L21 Co2ZrSn: theory against experiment

Net moment. Calculations give 0.444 μB/atom with LDA, 0.499 μB/atom with PBEsol, 0.5 μB/atom with r2SCAN, 0.5 μB/atom with PBE, 0.497 μB/atom with WC, 0.5 μB/atom with r2SCAN+rVV10, 0.5 μB/atom with rSCAN and 0.522 μB/atom with HSEsol. In the lab it is 0.378 μB (saturation moment per atom, L2_1), 0.4525 μB (saturation moment per atom), 0.45 μB (saturation moment per atom, polycrystal, SQUID magnetometry) and 0.41 μB (saturation moment per atom).

Volume. Calculations give 15.05 Å³/atom with vdW-DF-C09, 14.97 Å³/atom with WC, 14.91 Å³/atom with PBEsol, 15.36 Å³/atom with MACE-MPA-0 (machine-learned potential), 15.34 Å³/atom with r2SCAN, 15.55 Å³/atom with PBE and 15.6 Å³/atom with PET-OMat-S (machine-learned potential). Experiment gives 15.13 Å³/atom (diffraction).

Lattice constant a. Calculations give 6.202 Å with PBEsol. Measurements give 6.233 Å (diffraction), 6.254 Å, 6.249 Å (298 K) and 6.246 Å (polycrystal, powder XRD).

Density. Calculations give 8.87 g/cm³ with r2SCAN, 9.126 g/cm³ with PBEsol and 8.75 g/cm³ with PBE. Experiment gives 8.99 g/cm³ (AlCu2Mn type, X-ray density).